| formula | symmetry | functional | elastic stiffness constant C44 [GPa] | Poisson's ratio (Voigt–Reuss–Hill average) | polycrystalline longitudinal elastic wave velocity vl [km/s] | polycrystalline transverse sound velocity [km/s] | θD from elastic constants [K] | experiment |
|---|---|---|---|---|---|---|---|---|
| fcc Cu | - | DFT (PBEsol) | 91.71 | 0.341 | 5.111 | 2.511 | 373.5 | C44 = 75.7 GPa (fcc), Poisson's ratio = 0.34 (fcc, 298 K), longitudinal speed of sound = 4.7 km/s (mean value), transverse speed of sound = 2.27 km/s (298 K), Debye temperature = 343 K (compiled low-temperature limit) |
| Al2ScYN4 | R-3m | PET-OMAD-S (machine-learned potential) | 117.2 | 0.245 | 8.757 | 5.088 | 768.3 | - |